First-principles data

When ilmenite-type SnZnO3 (+1.5% biaxial strain in the (0001) plane, other dimensions held) is calculated with WC, the computed band gap is 1.22 eV. Experimentally, unstrained SnZnO3 (R-3) has a band gap of 3.7 eV (powder, optical absorption).
We ran RPBE on IrCo2Cu2Al10 (P4mm) (+3% biaxial strain in the (001) plane) and found that its volume is 17.2 Å³/atom.
We ran PBEsol on WO3 (Pm-3m) (+1.5% biaxial strain in the (110) plane) and found that its volume is 14.0 Å³/atom. When unstrained WO3 (P21/c) is measured, the volume is 13.24 Å³/atom (diffraction).
We ran LDA on Ni3Sn2Bi2 (C2/m) (-1.5% biaxial strain in the (001) plane) and found that its volume is 18.1 Å³/atom.
We ran rev-vdW-DF2 on AlB5P6 (Amm2) (at 6 GPa) and found that its computed band gap is 0.00 eV.
We ran revPBE on IrRu (P4/mmm) and found that its lowest optical phonon at the zone centre (negative if imaginary) is 148.0 cm⁻¹.
We ran PBE on Cd2SSe (P3m1) (-2.4% biaxial strain in the (0001) plane) (remark: doubtful) and found that its static permittivity is 10.7.
When AuRb (Pm-3m) (-4.5% biaxial strain in the (001) plane) is calculated with PBE0, the computed band gap is 0.00 eV.
When AgNa3S2 (Ibam) (+1% biaxial strain in the (001) plane) is calculated with RPBE, the volume is 25.5 Å³/atom. When unstrained AgNa3S2 (Ibam) is measured, the volume is 23.06 Å³/atom (diffraction).
When NiCo3Si8 (C2/m) (+1% biaxial strain in the (001) plane) is calculated with MACE-MPA-0 (machine-learned potential), the volume is 13.2 Å³/atom.
When ZrHfS4 (I-4m2) is calculated with LAK, the volume is 24.8 Å³/atom.
We ran r²SCAN on a sheet of ZrHfSe3Te and found that its work function is 5.04 eV.
When TiSn2SiO8 (Cmm2) is calculated with SevenNet-0 (machine-learned potential), the shear modulus (Hill average) is 102.0 GPa and the Young's modulus (Hill average) is 260.7 GPa.
When Ni5PtMn2 (P4/mmm) is calculated with revPBE, the density of states within about 0.2 eV of the Fermi level is 0.943 states/eV per atom, the spin polarisation near the Fermi level is 10.59 % and the largest spin moment on one atom is 3.260 μB.
We ran PET-OMAD-S+D3(BJ) (machine-learned potential) on ZnCdSe2 (R3m) (+2% biaxial strain in the (0001) plane) and found that its energy relative to the unstrained cell is 6.049 meV/atom and its mean in-plane stress, positive in tension is 1.944 GPa.
When Pb3GeSn2 (Imm2) is calculated with PBEsol, the energy of formation is 0.20 eV/atom.